When Ag2BInS4 [No. 82] ((001) plane strained biaxially by +1%) is calculated with QSGW, the calculated VBM–CBM gap is 2.69 eV.
When kesterite Ag2S4SnZn is calculated with PET-OMat-S (machine-learned potential), the volume per atom is 23.6 Å3/atom.
When Al4AsP3 [No. 115] is calculated with MACE-MPA-0 (machine-learned potential), the formation enthalpy is -0.60 eV/atom.
When Al3CdGe2La3 [No. 189] is calculated with PET-MAD-S 1.6 (machine-learned potential), the G_Hill is 27.00 GPa, the Hill-averaged Young's modulus is 71.38 GPa, the C11 is 84.13 GPa, the C12 is 53.84 GPa, the C13 is 51.84 GPa and the C33 is 126.5 GPa.
We ran PET-OMat-S (machine-learned potential) on HfTa2 [No. 191] (remark: without LO-TO splitting) and found that its maximum zone-center phonon frequency (no LO-TO splitting) is 115 cm^-1.
Experimentally, unstrained N4Si3 (amorphous) has a band gap of 5.0 eV (298 K). When beta-N4Si3 [No. 176] (uniaxial strain ε = -1% along [0001]) is calculated with HSE, the calculated VBM–CBM gap is 6.02 eV.
Measurements on CoGeMn (hexagonal Ni2In-type, P63/mmc) find a = 4.087, c = 5.316 Å (X-ray diffraction). When hexagonal CoGeMn [No. 194] ((10-10) plane strained biaxially by +0.8%) is calculated with r²SCAN, the unit-cell parameter c is 5.367 Å, the density is 8.033 g/cm3, the average nearest-neighbor distance ⟨d_NN⟩ is 2.456 Å, the shortest Ge–X distance (X in the first shell) is 2.342 Å, the maximum distance from Ge to its first-shell neighbors is 2.717 Å and the strain component in the direction normal to (10-10) is -0.568 %.
We ran mBEEF on Ti3Ir2Pt [P4/mmm] (-1.2% biaxial strain in the (001) plane) and found that its density of electronic states g(E) within roughly 0.2 eV on either side of the Fermi level is 0.866 states/eV per atom, its E(ε) − E(0) is 7.555 meV atom⁻¹ and its mean in-plane stress σ_∥ (positive = tensile) is -5.740 GPa.
We ran rVV10 on Bi4ClI3Se4 [No. 8] and found that its volume per atom is 34.4 Å3/atom.
We ran GGA-PBEsol on HfPdGa2 [P4/mmm] and found that its formation enthalpy is -0.59 eV/atom.
When GeLa2Si [No. 38] is calculated with HSE (remark: doubtful: it includes the strain energy of another functional's geometry), the formation enthalpy is -0.88 eV/atom.
We ran r²SCAN on GaIn4As3P2 [R3m] and found that its volume per atom is 26.3 Å3/atom.
We ran r²SCAN on O2RbSc [No. 122] (pressure: 3 GPa) and found that its density is 3.763 g/cm3, its average nearest-neighbor distance ⟨d_NN⟩ is 2.182 Å and its minimum pair distance r_min around Sc sites is 1.967 Å.
When Ga2Te5 [I4/m] (-1.2% biaxial strain in the (001) plane) is calculated with PET-MAD-S 1.6 (machine-learned potential), the mean κ_lat (T = 300 K) is 2.954 W/(m K), the lattice thermal conductivity κ_⊥ (normal to c) at 300 K is 2.519 W/(m K), the lattice thermal conductivity parallel to c (300 K) is 3.825 W/(m K) and the average lattice thermal conductivity of the isotopically pure crystal at 300 K is 3.014 W/(m K).
We ran MACE-MPA-0 (machine-learned potential) on AgBaSn [No. 194] and found that its volume per atom is 33.4 Å3/atom.
We ran r2SCAN+SOC on trigonal BaSi2 and found that its density of electronic states g(E) within roughly 0.2 eV on either side of the Fermi level is 0.277 states/eV per atom and its mean Fermi velocity ⟨v_F⟩ is 5.688 10⁵ m/s.
We ran LDA on chalcopyrite ZnSnP2 [I-42d] and found that its min. optical phonon freq. at Γ (imag. as negative) is 83.02 cm^-1.
We ran DD-RSH-CAM on O8SbVY2 [No. 119] and found that its calculated lowest direct bandgap is 6.656 eV.
When Li5Mn [No. 65] (in the MnPt5 lattice) is calculated with MACE-MPA-0 (machine-learned potential), the min. optical phonon freq. at Γ (imag. as negative) is 171.4 cm^-1.
When FeGa2 [No. 70] is calculated with HSE, the calculated VBM–CBM gap is 0.68 eV.
We ran LDA+U on DyCu3Ga2 [P6/mmm] (remark: doubtful: the cells may be in different spin or electronic states, so their differences needn't come from the stated change) and found that its net magnetization is 0.73 μB/atom.
When IrNb [No. 123] is calculated with vdW-DF-cx, the density of electronic states g(E) within roughly 0.2 eV on either side of the Fermi level is 0.817 states/eV per atom and the mean Fermi velocity ⟨v_F⟩ is 6.177 10⁵ m/s.
When PtAu [R-3m] is calculated with EAM (force field) (remark: without LO-TO splitting), the maximum zone-center phonon frequency (no LO-TO splitting) is 144 cm^-1.
When Al3PSb2 [Pmm2] is calculated with CAM-B3LYP, the calculated lowest direct bandgap is 3.737 eV.